First-principles data

Crystal  Symmetry  Functional  Remark  Volume [A^3/atom]  measured
γ-germanium nitride  Fd-3m  r2SCAN+D4  -  10  -
diopside (calcium magnesium metasilicate)  -  rev-vdW-DF2  -  11  volume = 10.97 Å³/atom (diffraction)
NaBaP3O9  P2_12_12_1  PBE0  -  14  volume = 14.02 Å³/atom (diffraction)
kesterite-type copper zinc germanium selenide  -  revTPSS  -  22  Cu2ZnGeSe4 (I-42m): volume = 21.73 Å³/atom (diffraction)
La4InSbS9  P41212  r2SCAN0  -  25  volume = 24.90 Å³/atom (293 K, diffraction)
K3Ta2AsSe11  Cc  PBEsol  -  27  volume = 27.78 Å³/atom (diffraction)
BaPd(IO3)4  P1  PBEsol  -  16  volume = 16.60 Å³/atom (293 K, diffraction)
cubic vacancy-ordered double perovskite rubidium hexaiodotellurate  -  PBE  -  47  -
TmAu2  I4/mmm  MACE-MPA-0 (a learned potential that was trained on PBE), at its own relaxed structure and not DFT's  -  21  volume = 19.69 Å³/atom (diffraction)
bismuth tellurochloride  P6_3mc  r2SCANh  -  35  -
indium  I4/mmm  HSEsol  -  25  volume = 26.02 Å³/atom (diffraction)
holmium orthovanadate  I4_1/amd  rev-vdW-DF2  -  13  volume = 13.30 Å³/atom (diffraction)
titanite-type CaSi2O5  -  revTPSS  -  10  volume = 10.00 Å³/atom (diffraction)
α-quartz germania  P3_121  HSE06  -  14  volume = 13.53 Å³/atom (diffraction)
Pd2Ga  Pnma  vdW-DF2  -  17  volume = 14.43 Å³/atom (295 K, diffraction)
AuCu3-type YbIn3  -  revPBE  -  26  volume = 24.51 Å³/atom (diffraction)
SiP2O7  Pa-3  PBEsol  -  11  SiP2O7 (P21/c): volume = 11.01 Å³/atom (diffraction)
α-manganese(II) sulfide  -  revPBE+D3  D3 may have made this false  16  volume = 17.82 Å³/atom (diffraction)
NaCl-type sodium iodide  -  vdW-DF3-opt2  -  33  volume = 33.90 Å³/atom (diffraction)
alpha-zinc phosphide  -  BEEF-vdW  -  19  volume = 18.59 Å³/atom (diffraction)
BST50  Fm-3m  revPBE+D3  -  12  -
CsDyCdSe3  Cmcm  MS2  -  32  volume = 31.00 Å³/atom (153 K, diffraction)
rhodochrosite (MnCO3)  R-3c  r2SCAN+rVV10  -  10  volume = 10.29 Å³/atom (295 K, diffraction)
molybdenum sesquisulfide  P2_1/m  r²SCAN  -  17  volume = 16.48 Å³/atom (diffraction)
LaFe4Sb12  Im-3  vdW-DF2  -  26  -
NaCrSi2O6  C2/c  PBE+D3  -  11  volume = 10.47 Å³/atom (diffraction)
Ti5Ge3  P63/mcm  r2SCANh  -  16  volume = 16.06 Å³/atom (diffraction)
monazite-(Nd) (neodymium phosphate)  -  HSEsol  -  12  volume = 12.14 Å³/atom (diffraction)
In2BP3O12  P6_3/m  LAK  -  13  volume = 12.42 Å³/atom (293 K, diffraction)
Re2C  P6_3/mmc  revPBE+D3  -  11  -
α-alane (AlH3)  -  optB88-vdW  -  8  AlH3 (Pnnm): volume = 9.52 Å³/atom (293 K, diffraction)
strontium hexaboride  Pm-3m  SCAN  -  10  -